{"formula": "YIr5", "sg": "P6/mmm", "xc": "r2SCAN+SOC", "density of electronic states g(E) within roughly 0.2 eV on either side of the Fermi level [states/eV per atom]": 1.135}
{"formula": "Au3In2", "sg": "C2/m", "xc": "DFT (PBEsol)", "density of electronic states g(E) within roughly 0.2 eV on either side of the Fermi level [states/eV per atom]": 0.320}
{"formula": "CdI2-type PtSe2", "case": "pressure: 1 GPa", "xc": "r2SCAN meta-GGA", "density of electronic states g(E) within roughly 0.2 eV on either side of the Fermi level [states/eV per atom]": 0.195}
{"formula": "FePt", "sg": "Imm2", "case": "shear strain of +5.4% between the [100] and [010] directions", "xc": "DFT (PBE)", "density of electronic states g(E) within roughly 0.2 eV on either side of the Fermi level [states/eV per atom]": 0.743, "degree of spin polarisation around EF [%]": -49.77, "largest local spin magnetic moment μ_spin [μ_B]": 3.021, "experimental value": "unstrained FePt (P4/mmm): ordered moment 2.8 μB (for Fe)"}